Calculated properties

[r2SCAN+D3(BJ)] ordered Cd₀.₅Zn₀.₅Se (space group P3m1, No. 156): volume = 25.2 A^3/atom
[r2SCAN meta-GGA] dipotassium monoxide (space group Fm3̄m, No. 225): volume = 21.6 A^3/atom [experiment: volume 22.22 Å³/atom (diffraction)]
[GGA-PBE] Pb₂AsTaO₆ (space group P4/mmm, No. 123), 8 GPa: volume = 13.2 A^3/atom
[PET-MAD-S 1.6 (machine-learned potential)] Li₂FBr (space group Pmmn, No. 59): volume = 14.5 A^3/atom
[PBE+D3(BJ)] ScB₇N₈ (space group P6̄m2, No. 187): volume = 9.9 A^3/atom
[bond-order (force field)] cinnabar-type cadmium(II) telluride (space group P3₁21, No. 152), (101̄0)-plane biaxial strain: -1.5%: volume = 30.0 A^3/atom [experiment: unstrained CdTe (F-43m): volume 34.01 Å³/atom (diffraction)]
[DFT-LDA] CaZrO3 (space group P3m1), -1% biaxial strain in the (0001) plane: volume = 11.9 A^3/atom [experiment: unstrained CaZrO3 (Pm-3m): volume 12.99 Å³/atom (diffraction)]
[GGA-PBEsol] LaLuIn2O6 (space group R32): volume = 13.4 A^3/atom
[Stillinger-Weber (force field)] Hg₂Zn₂SeTe₃ (space group Cm, No. 8): volume = 29.3 A^3/atom
[MACE-MPA-0 (machine-learned potential)] ordered Zr₀.₅Ti₀.₅O₂ (space group P4̄m2, No. 115): volume = 11.1 A^3/atom
[PBE+U] Ni4MnVO8 (space group Imm2): volume = 10.6 A^3/atom
[MACE-MPA-0 (machine-learned potential)] CaF2-type nickel disilicide: volume = 13.5 A^3/atom [experiment: volume 13.17 Å³/atom (diffraction)]
[GGA-PBEsol] Al₂GaAs₃ (space group P3m1, No. 156), (0001)-plane biaxial strain: +1%: volume = 23.1 A^3/atom
[PET-OMat-S+D3(BJ) (machine-learned potential)] alpha-quartz silicon(IV) oxide: volume = 12.6 A^3/atom [experiment: volume 12.56 Å³/atom (298 K, diffraction)]
[Stillinger-Weber (force field)] ordered Cd₀.₅Hg₀.₅Te (space group P3m1, No. 156): volume = 33.8 A^3/atom
[GGA-PBEsol] Ti₂SrCaO₆ (space group P4mm, No. 99): volume = 11.7 A^3/atom
[GGA-PBE] MoTiHf₂N₄ (space group P4mm, No. 99), 9 GPa: volume = 10.6 A^3/atom
[PET-OMat-S (machine-learned potential)] V₃HfO₈ (space group Cmmm, No. 65): volume = 10.9 A^3/atom
[MACE-MPA-0 (machine-learned potential)] orthorhombic perovskite potassium metaniobate, initial structure: Pm: volume = 13.7 A^3/atom [experiment: volume 12.94 Å³/atom (diffraction)]
[GGA-PBEsol] ordered Ni₂Ge₀.₅Si₀.₅ (space group Pmn2₁, No. 31): volume = 11.1 A^3/atom
[GGA-PBE] AlGa₂As₃ (space group Imm2, No. 44): volume = 23.8 A^3/atom
[GGA-PBEsol] cubic perovskite lead hafnium oxide, 16 GPa: volume = 12.9 A^3/atom [experiment: PbHfO3 (Pbam) at ambient pressure: volume 14.12 Å³/atom (diffraction)]
[r2SCAN+D3(BJ)+SOC] ordered W₀.₅Mo₀.₅S₂ (space group P3̄m1, No. 164), (0001)-plane biaxial strain: +0.5%: volume = 18.1 A^3/atom
[GGA-PBE] NbTaS₅ (space group I4mm, No. 107): volume = 34.1 A^3/atom
[GGA-PBEsol] SnSi₅C₂Ge₄ (space group Pm, No. 6): volume = 17.6 A^3/atom
[r2SCAN meta-GGA] In₃La₅ (space group P6₃/mcm, No. 193): volume = 34.9 A^3/atom
[GGA-PBE] delafossite CuYO2 (space group R-3m): volume = 15.7 A^3/atom
[GGA-PBEsol] ordered CdSe₀.₅Te₀.₅ (space group R3m, No. 160), (0001)-plane biaxial strain: +1%: volume = 31.5 A^3/atom
[GGA-PBE] TaLaBa₂O₆ (space group Amm2, No. 38): volume = 18.4 A^3/atom
[WC] BiBa₄As (space group Cmcm, No. 63), (100)-plane biaxial strain: +2.25%: volume = 40.7 A^3/atom
[MACE-MPA-0 (machine-learned potential)] ordered Ga₀.₆Al₀.₄Sb (space group R3m, No. 160), uniaxial strain ε = -1.5% along [112̄0]: volume = 29.6 A^3/atom
[GFN1-xTB (tight binding)] SiSn (space group R3m): volume = 27.5 A^3/atom